{"compound": "PbTa₂", "space_group": "I4/mmm, No. 139", "method": "HSE06 hybrid DFT", "formation enthalpy [eV/atom]": 0.24}
{"compound": "Ga₂Y", "space_group": "I4₁/amd, No. 141", "experimental value": "Ga2Y (P6/mmm): formation enthalpy = -204 kJ/mol (give or take 0.024, by direct synthesis calorimetry)", "method": "PET-OMat-S (machine-learned potential)", "formation enthalpy [eV/atom]": -0.65}
{"compound": "MgSn4Te5", "space_group": "I4/m", "method": "HSE06 hybrid DFT", "formation enthalpy [eV/atom]": -0.40}
{"compound": "ThCr2Si2-type Fe₂NpGe₂", "method": "DFT-LDA", "formation enthalpy [eV/atom]": -0.14}
{"compound": "Al₅Ru₃Co₃Ge", "space_group": "Cmm2, No. 35", "method": "rSCAN", "remark": "doubtful: it includes the strain energy of another functional's geometry", "formation enthalpy [eV/atom]": -0.57}
{"compound": "WNbCN", "space_group": "P4/mmm", "method": "PET-OMat-S (machine-learned potential)", "formation enthalpy [eV/atom]": -0.21}
{"compound": "NiIrMnTa", "space_group": "Pmmm, No. 47", "method": "r2SCAN meta-GGA", "remark": "doubtful", "formation enthalpy [eV/atom]": -0.42}
{"compound": "CdPd2Zn", "space_group": "Fm-3m", "method": "DFT-LDA", "formation enthalpy [eV/atom]": -0.47}